formula & symmetry & case & experimental value & method & result \\
\hline
monoclinic Sn₄S₅TeSe₂ & Cm, no. 8 & - & - & PBEsol & lattice parameter a 12.73 Å; lattice parameter b 7.672 Å; unit-cell edge length c 7.396 Å; density 5.099 g/cc; average nearest-neighbour interatomic distance 2.625 Å; conventional-cell β 123.9 degrees \\
rhombohedral Li₄In₃GaSe₈ & R3m, no. 160 & - & - & PBE & lattice parameter a 8.364 Å; unit-cell edge length c 20.84 Å; density 4.237 g/cc; average nearest-neighbour interatomic distance 2.489 Å \\
rhombohedral CuIn & R3̄m, no. 166 & at p = 20 GPa & - & PBE & lattice parameter a 2.948 Å; unit-cell edge length c 12.28 Å; density 9.614 g/cc; average nearest-neighbour interatomic distance 2.662 Å; shortest In–neighbor distance in the first coordination shell 2.662 Å; maximum first-shell In–neighbour separation r_max 2.662 Å \\
orthorhombic NdMn₂BP & Cmcm, no. 63 & - & - & PBE & lattice parameter a 3.859 Å; lattice parameter b 10.65 Å; unit-cell edge length c 7.026 Å \\
cubic TiV₂ & Fd3̄m, no. 227 & +1.5% axial strain in the [111] direction & - & r2SCAN & lattice parameter a 7.090 Å; density 5.584 g/cc; average nearest-neighbour interatomic distance 2.637 Å; shortest Ti–neighbor distance in the first coordination shell 2.917 Å; maximum first-shell Ti–neighbour separation r_max 3.135 Å; average strain perpendicular to the loading direction -0.829 % \\
B2 FeCo & Pm-3m & - & a = 2.85 Å (B2, 298 K), density 8.2 g/cm³ (wairauite) & PBE & lattice parameter a 2.842 Å; density 8.307 g/cc; average nearest-neighbour interatomic distance 2.461 Å \\
hexagonal Ge2Sb2Te5 & P-3m1 & -1% uniaxial strain along [11-20] & unstrained Ge2Sb2Te5 (trigonal, P-3m1): a = 4.225 Å, density 6.441 g/cm³ (X-ray density) & rev-vdW-DF2 & lattice parameter a 4.271 Å; unit-cell edge length c 17.20 Å; density 6.312 g/cc; average nearest-neighbour interatomic distance 2.994 Å; shortest Te–neighbor distance in the first coordination shell 2.978 Å; maximum first-shell Te–neighbour separation r_max 3.191 Å \\
HfZrO4 & P-4m2 & -1% biaxial strain in the (001) plane & - & PBEsol & lattice parameter a 3.533 Å; unit-cell edge length c 5.177 Å; density 8.572 g/cc; average nearest-neighbour interatomic distance 2.057 Å; shortest Zr–neighbor distance in the first coordination shell 2.063 Å; maximum first-shell Zr–neighbour separation r_max 2.063 Å \\
monoclinic NaLi₂NiF₆ & P2₁/c, no. 14 & - & - & PBE+U & lattice parameter a 5.370 Å; lattice parameter b 5.307 Å; unit-cell edge length c 9.409 Å; conventional-cell β 123.5 degrees \\
orthorhombic HfTiO₂S₂ & Cmmm, no. 65 & at p = 16 GPa & - & PBEsol & lattice parameter a 6.477 Å; lattice parameter b 8.389 Å; unit-cell edge length c 3.055 Å; density 6.452 g/cc; average nearest-neighbour interatomic distance 2.087 Å \\
rhombohedral GeSb₂Te₄ & R3̄m, no. 166 & - & a = 4.252, c = 41.13 Å (21-layer polytype, powder, X-ray diffraction), density 6.467 g/cm³ (stable, layered, calculated from lattice parameters) & PBEsol & lattice parameter a 4.247 Å; unit-cell edge length c 38.83 Å; density 6.790 g/cc; average nearest-neighbour interatomic distance 2.982 Å; shortest Sb–neighbor distance in the first coordination shell 3.018 Å; maximum first-shell Sb–neighbour separation r_max 3.135 Å \\
tetragonal Nb₂CuCo & P4/mmm, no. 123 & -2% axial strain in the [110] direction & - & PBE & lattice parameter a 2.759 Å; unit-cell edge length c 7.693 Å; density 8.745 g/cc; average nearest-neighbour interatomic distance 2.668 Å; shortest Co–neighbor distance in the first coordination shell 2.638 Å; maximum first-shell Co–neighbour separation r_max 2.759 Å \\
α-SnO & P4/nmm & +1.2% biaxial strain in the (001) plane & unstrained SnO (B10 type, P4/nmm): a = 3.81, c = 4.82 Å; unstrained SnO (tetragonal, P4/nmm): density 6.446 g/cm³ & PBE+D3(BJ) & lattice parameter a 3.883 Å; unit-cell edge length c 4.720 Å; density 6.287 g/cc; average nearest-neighbour interatomic distance 2.253 Å; shortest O–neighbor distance in the first coordination shell 2.253 Å; maximum first-shell O–neighbour separation r_max 2.253 Å \\
rhombohedral InGa₂Al₂N₅ & R3m, no. 160 & -1.6% biaxial strain parallel to (112̄0) & - & r2SCAN & lattice parameter a 3.179 Å; unit-cell edge length c 39.10 Å; density 5.435 g/cc; average nearest-neighbour interatomic distance 1.912 Å; shortest Al–neighbor distance in the first coordination shell 1.837 Å; maximum first-shell Al–neighbour separation r_max 1.943 Å \\
tetragonal K₂MgCrF₆ & I4/mmm, no. 139 & at p = 5 GPa & - & PBE & lattice parameter a 5.583 Å; unit-cell edge length c 8.546 Å; density 3.347 g/cc; average nearest-neighbour interatomic distance 2.131 Å; shortest Mg–neighbor distance in the first coordination shell 1.948 Å; maximum first-shell Mg–neighbour separation r_max 1.975 Å \\
orthorhombic Ge₅Si & Imm2, no. 44 & +1.5% biaxial strain parallel to (001) & - & r2SCAN & lattice parameter a 4.043 Å; lattice parameter b 12.12 Å; unit-cell edge length c 5.568 Å; density 4.762 g/cc; average nearest-neighbour interatomic distance 2.435 Å; shortest Si–neighbor distance in the first coordination shell 2.416 Å \\